Computed values

Q: What does Boltzmann equation in r2SCAN give for rhabdophane-type lanthanum orthophosphate?
A: The r2SCAN BTE lattice thermal conductivity at room temperature, averaged over x, y and z is 4.16 W/m·K.
When LaPO4 (P21/c) is measured, the thermal conductivity is 3.61 W/(m K) (polycrystal, 298 K, from thermal diffusivity).

Q: What does Boltzmann equation in r2SCAN give for Mg4ScO4N in I4/mmm (temperature: 300, grain: 20)?
A: The r2SCAN BTE lattice thermal conductivity at room temperature, averaged over x, y and z is 25.14 W/m·K, the minimum over directions of the lattice thermal conductivity κ<sub>l</sub> at room temperature from r2SCAN Boltzmann transport is 23.46 W/m·K, the lattice thermal conductivity anisotropy ratio κ<sub>max</sub>/κ<sub>min</sub> at room temperature (BTE, r2SCAN) is 1.11, the r2SCAN BTE mode-averaged phonon linewidth normalized by frequency at room temperature is 1.1 %, the fraction of the phonon thermal conductivity carried by interband tunneling at room temperature (r2SCAN BTE) is 3 % and the phonon thermal conductivity for 20 nm grains at room temperature calculated with r2SCAN is 9.9 W/m·K.

Q: What does Boltzmann equation in r2SCAN give for marcasite-type OsP2 in Pnnm?
A: The r2SCAN BTE lattice thermal conductivity at room temperature, averaged over x, y and z is 39.10 W/m·K.

Task: estimate the Boltzmann equation in r2SCAN result for BaZn<sub>8</sub>S<sub>9</sub> in No. 115 (temperature: 300).
Answer: r2SCAN BTE lattice thermal conductivity at room temperature, averaged over x, y and z 6.86 W/m·K, κ<sub>lat</sub> along the lowest-conductivity axis (T = 300 K, r²SCAN) 4.87 W/m·K, ratio of the largest to the smallest principal lattice thermal conductivity at room temperature calculated with r2SCAN 1.6, mean relative phonon linewidth at room temperature (r2SCAN) 1.9 % and fraction of the phonon thermal conductivity carried by interband tunneling at room temperature (r2SCAN BTE) 3 %

Task: estimate the Boltzmann equation in r2SCAN result for BePdF4 in I-4 (temperature: 300).
Answer: r2SCAN BTE lattice thermal conductivity at room temperature, averaged over x, y and z 8.13 W/m·K

Q: What does Boltzmann equation in r2SCAN+D4 give for 1T-hafnium diselenide in No. 164?
A: The r2SCAN BTE lattice thermal conductivity at room temperature, averaged over x, y and z is 8.18 W/m·K.

Q: What does Boltzmann equation in r2SCAN+rVV10 give for LaCuSe<sub>2</sub> in No. 14 (temperature: 300)?
A: The r2SCAN BTE lattice thermal conductivity at room temperature, averaged over x, y and z is 1.55 W/m·K.

Q: What does Boltzmann equation in r2SCAN give for spinel MgRh<sub>2</sub>O<sub>4</sub> in No. 227 (temperature: 300, grain: 20)?
A: The r2SCAN BTE lattice thermal conductivity at room temperature, averaged over x, y and z is 55.90 W/m·K, the minimum over directions of the lattice thermal conductivity κ<sub>l</sub> at room temperature from r2SCAN Boltzmann transport is 55.90 W/m·K, the lattice thermal conductivity anisotropy ratio κ<sub>max</sub>/κ<sub>min</sub> at room temperature (BTE, r2SCAN) is 1.00, the r2SCAN BTE mode-averaged phonon linewidth normalized by frequency at room temperature is 0.5 %, the fraction of the phonon thermal conductivity carried by interband tunneling at room temperature (r2SCAN BTE) is 1 % and the phonon thermal conductivity for 20 nm grains at room temperature calculated with r2SCAN is 8.2 W/m·K.

Q: What does Boltzmann equation in r2SCAN+rVV10 give for CsHoS<sub>2</sub> in No. 194 (temperature: 300)?
A: The r2SCAN BTE lattice thermal conductivity at room temperature, averaged over x, y and z is 4.23 W/m·K, the minimum over directions of the lattice thermal conductivity κ<sub>l</sub> at room temperature from r2SCAN Boltzmann transport is 2.80 W/m·K, the lattice thermal conductivity anisotropy ratio κ<sub>max</sub>/κ<sub>min</sub> at room temperature (BTE, r2SCAN) is 1.76, the average frequency-normalised phonon broadening at room temperature from r2SCAN including dispersion interactions is 1.6 % and the off-diagonal share of the phonon thermal conductivity at room temperature (r2SCAN including dispersion interactions) is 2 %.

Task: estimate the Boltzmann equation in r2SCAN result for LaGeAsO6 in P312 (temperature: 300, grain: 20).
Answer: r2SCAN BTE lattice thermal conductivity at room temperature, averaged over x, y and z 10.09 W/m·K, minimum over directions of the lattice thermal conductivity κ<sub>l</sub> at room temperature from r2SCAN Boltzmann transport 7.69 W/m·K, lattice thermal conductivity anisotropy ratio κ<sub>max</sub>/κ<sub>min</sub> at room temperature (BTE, r2SCAN) 1.47, r2SCAN BTE mode-averaged phonon linewidth normalized by frequency at room temperature 1.2 %, fraction of the phonon thermal conductivity carried by interband tunneling at room temperature (r2SCAN BTE) 3 % and phonon thermal conductivity for 20 nm grains at room temperature calculated with r2SCAN 4.7 W/m·K

Q: What does Boltzmann equation in r2SCAN give for LiSi<sub>6</sub>As<sub>3</sub> in No. 36 (temperature: 300, grain: 50)?
A: The r2SCAN BTE lattice thermal conductivity at room temperature, averaged over x, y and z is 13.04 W/m·K, the minimum over directions of the lattice thermal conductivity κ<sub>l</sub> at room temperature from r2SCAN Boltzmann transport is 11.19 W/m·K, the lattice thermal conductivity anisotropy ratio κ<sub>max</sub>/κ<sub>min</sub> at room temperature (BTE, r2SCAN) is 1.32, the r2SCAN BTE mode-averaged phonon linewidth normalized by frequency at room temperature is 0.5 %, the fraction of the phonon thermal conductivity carried by interband tunneling at room temperature (r2SCAN BTE) is 1 % and the phonon thermal conductivity for 50 nm grains at room temperature calculated with r2SCAN is 4.3 W/m·K.

Task: estimate the Boltzmann equation in r2SCAN result for NaSbTeO<sub>6</sub> in No. 149 (temperature: 300).
Answer: r2SCAN BTE lattice thermal conductivity at room temperature, averaged over x, y and z 12.32 W/m·K

Task: estimate the Boltzmann equation in r2SCAN result for LaLuO<sub>3</sub> (lanthanum lutetium oxide) in No. 62.
Answer: r2SCAN BTE lattice thermal conductivity at room temperature, averaged over x, y and z 2.81 W/m·K

Task: estimate the Boltzmann equation in r2SCAN result for BiRhTe in No. 198 (temperature: 300, grain: 50).
Answer: r2SCAN BTE lattice thermal conductivity at room temperature, averaged over x, y and z 9.68 W/m·K and phonon thermal conductivity for 50 nm grains at room temperature calculated with r2SCAN 3.6 W/m·K

Task: estimate the Boltzmann equation in r2SCAN result for Ca<sub>2</sub>ScTaO<sub>6</sub> in No. 146 (temperature: 300, grain: 20).
Answer: r2SCAN BTE lattice thermal conductivity at room temperature, averaged over x, y and z 5.49 W/m·K, minimum over directions of the lattice thermal conductivity κ<sub>l</sub> at room temperature from r2SCAN Boltzmann transport 5.01 W/m·K, lattice thermal conductivity anisotropy ratio κ<sub>max</sub>/κ<sub>min</sub> at room temperature (BTE, r2SCAN) 1.14, r2SCAN BTE mode-averaged phonon linewidth normalized by frequency at room temperature 2.4 %, fraction of the phonon thermal conductivity carried by interband tunneling at room temperature (r2SCAN BTE) 8 % and direction-averaged κ<sub>L</sub> (r2SCAN, phonon BTE, 300 K, grain size 20 nm) 2.39 W/m·K

Task: estimate the Boltzmann equation in r2SCAN+rVV10 result for PtI<sub>3</sub> (platinum triiodide) in No. 15.
Answer: r2SCAN BTE lattice thermal conductivity at room temperature, averaged over x, y and z 0.72 W/m·K

Q: What does Boltzmann equation in r2SCAN give for BaSm<sub>2</sub>PdO<sub>5</sub> in No. 127 (temperature: 300)?
A: The r2SCAN BTE lattice thermal conductivity at room temperature, averaged over x, y and z is 3.23 W/m·K, the κ<sub>lat</sub> along the lowest-conductivity axis (T = 300 K, r²SCAN) is 3.02 W/m·K, the ratio of the largest to the smallest principal lattice thermal conductivity at room temperature calculated with r2SCAN is 1.2, the mean relative phonon linewidth at room temperature (r2SCAN) is 2.7 % and the fraction of the phonon thermal conductivity carried by interband tunneling at room temperature (r2SCAN BTE) is 13 %.

Q: What does Boltzmann equation in r2SCAN+rVV10 give for Cs3K2ThP3 in C2/m (temperature: 300)?
A: The r2SCAN BTE lattice thermal conductivity at room temperature, averaged over x, y and z is 0.43 W/m·K.

Q: What does Boltzmann equation in r2SCAN+rVV10 give for DyOCl (dysprosium oxychloride) in No. 166 (temperature: 300)?
A: The r2SCAN BTE lattice thermal conductivity at room temperature, averaged over x, y and z is 13.43 W/m·K, the minimum over directions of the lattice thermal conductivity κ<sub>l</sub> at room temperature from r2SCAN Boltzmann transport is 1.46 W/m·K, the ratio of the largest to the smallest principal lattice thermal conductivity at room temperature in r2SCAN with van der Waals interactions is 13.3, the average frequency-normalised phonon broadening at room temperature from r2SCAN including dispersion interactions is 1.0 % and the fraction of the phonon thermal conductivity carried by interband tunneling at room temperature (r2SCAN BTE) is 0.0 %.

Task: estimate the Boltzmann equation in r2SCAN result for Y<sub>6</sub>UO<sub>12</sub> in No. 148.
Answer: r2SCAN BTE lattice thermal conductivity at room temperature, averaged over x, y and z 4.95 W/m·K

Task: estimate the Boltzmann equation in r2SCAN result for KTa(BO<sub>3</sub>)<sub>2</sub> in No. 148 (temperature: 300).
Answer: r2SCAN BTE lattice thermal conductivity at room temperature, averaged over x, y and z 3.24 W/m·K, κ<sub>lat</sub> along the lowest-conductivity axis (T = 300 K, r²SCAN) 1.00 W/m·K, ratio of the largest to the smallest principal lattice thermal conductivity at room temperature calculated with r2SCAN 4.3, mean relative phonon linewidth at room temperature (r2SCAN) 3.0 % and fraction of the phonon thermal conductivity carried by interband tunneling at room temperature (r2SCAN BTE) 8 %

Task: estimate the Boltzmann equation in r2SCAN result for SrPtRh<sub>2</sub>O<sub>6</sub> in No. 15.
Answer: r2SCAN BTE lattice thermal conductivity at room temperature, averaged over x, y and z 16.67 W/m·K

Task: estimate the Boltzmann equation in r2SCAN+rVV10 result for Sr3SiO in Pnma.
Answer: r2SCAN BTE lattice thermal conductivity at room temperature, averaged over x, y and z 2.70 W/m·K, minimum over directions of the lattice thermal conductivity κ<sub>l</sub> at room temperature from r2SCAN Boltzmann transport 2.63 W/m·K and lattice thermal conductivity anisotropy ratio κ<sub>max</sub>/κ<sub>min</sub> at room temperature (BTE, r2SCAN) 1.05

Task: estimate the Boltzmann equation in r2SCAN result for TlLaSe<sub>4</sub> in No. 85 (temperature: 300).
Answer: r2SCAN BTE lattice thermal conductivity at room temperature, averaged over x, y and z 0.75 W/m·K

Task: estimate the Boltzmann equation in r2SCAN result for beta-vanadium oxyphosphate (temperature: 300).
Answer: r2SCAN BTE lattice thermal conductivity at room temperature, averaged over x, y and z 4.98 W/m·K, κ<sub>lat</sub> along the lowest-conductivity axis (T = 300 K, r²SCAN) 3.36 W/m·K, ratio of the largest to the smallest principal lattice thermal conductivity at room temperature calculated with r2SCAN 2.4, mean relative phonon linewidth at room temperature (r2SCAN) 1.8 % and fraction of the phonon thermal conductivity carried by interband tunneling at room temperature (r2SCAN BTE) 11 %

Task: estimate the Boltzmann equation in r2SCAN result for CsDySiS<sub>4</sub> in No. 19 (temperature: 300).
Answer: r2SCAN BTE lattice thermal conductivity at room temperature, averaged over x, y and z 0.83 W/m·K, minimum over directions of the lattice thermal conductivity κ<sub>l</sub> at room temperature from r2SCAN Boltzmann transport 0.36 W/m·K, lattice thermal conductivity anisotropy ratio κ<sub>max</sub>/κ<sub>min</sub> at room temperature (BTE, r2SCAN) 3.41, mean relative phonon linewidth at room temperature (r2SCAN) 2.4 % and proportion of the phonon thermal conductivity due to interband tunnelling at room temperature in r2SCAN 13 %

Task: estimate the Boltzmann equation in r2SCAN result for SrBe<sub>2</sub>N<sub>2</sub> in No. 140 (temperature: 300).
Answer: r2SCAN BTE lattice thermal conductivity at room temperature, averaged over x, y and z 15.63 W/m·K

Task: estimate the Boltzmann equation in r2SCAN+rVV10 result for RbSc5Te8 in C2/m.
Answer: r2SCAN BTE lattice thermal conductivity at room temperature, averaged over x, y and z 1.06 W/m·K

Q: What does Boltzmann equation in r2SCAN give for Na<sub>4</sub>LuO<sub>2</sub>F<sub>3</sub> in No. 166 (temperature: 300)?
A: The r2SCAN BTE lattice thermal conductivity at room temperature, averaged over x, y and z is 7.10 W/m·K.

Q: What does Boltzmann equation in r2SCAN+rVV10 give for BaHo<sub>2</sub>S<sub>4</sub> in No. 62?
A: The r2SCAN BTE lattice thermal conductivity at room temperature, averaged over x, y and z is 3.67 W/m·K, the minimum over directions of the lattice thermal conductivity κ<sub>l</sub> at room temperature from r2SCAN Boltzmann transport is 2.68 W/m·K, the off-diagonal share of the phonon thermal conductivity at room temperature (r2SCAN including dispersion interactions) is 5 %, the average frequency-normalised phonon broadening at room temperature from r2SCAN including dispersion interactions is 1.6 % and the lattice thermal conductivity anisotropy ratio κ<sub>max</sub>/κ<sub>min</sub> at room temperature (BTE, r2SCAN) is 2.07.

Task: estimate the Boltzmann equation in r2SCAN result for Zn<sub>2</sub>VN<sub>3</sub> in No. 36 (temperature: 300, grain: 20).
Answer: r2SCAN BTE lattice thermal conductivity at room temperature, averaged over x, y and z 25.87 W/m·K, minimum over directions of the lattice thermal conductivity κ<sub>l</sub> at room temperature from r2SCAN Boltzmann transport 24.58 W/m·K, lattice thermal conductivity anisotropy ratio κ<sub>max</sub>/κ<sub>min</sub> at room temperature (BTE, r2SCAN) 1.10, r2SCAN BTE mode-averaged phonon linewidth normalized by frequency at room temperature 1.3 %, fraction of the phonon thermal conductivity carried by interband tunneling at room temperature (r2SCAN BTE) 1 % and phonon thermal conductivity for 20 nm grains at room temperature calculated with r2SCAN 4.2 W/m·K

Task: estimate the Boltzmann equation in r2SCAN result for KBeSb in No. 187 (temperature: 300, grain: 50).
Answer: r2SCAN BTE lattice thermal conductivity at room temperature, averaged over x, y and z 8.42 W/m·K, minimum over directions of the lattice thermal conductivity κ<sub>l</sub> at room temperature from r2SCAN Boltzmann transport 2.09 W/m·K, lattice thermal conductivity anisotropy ratio κ<sub>max</sub>/κ<sub>min</sub> at room temperature (BTE, r2SCAN) 5.55, r2SCAN BTE mode-averaged phonon linewidth normalized by frequency at room temperature 1.0 %, fraction of the phonon thermal conductivity carried by interband tunneling at room temperature (r2SCAN BTE) 0.0 % and phonon thermal conductivity for 50 nm grains at room temperature calculated with r2SCAN 4.2 W/m·K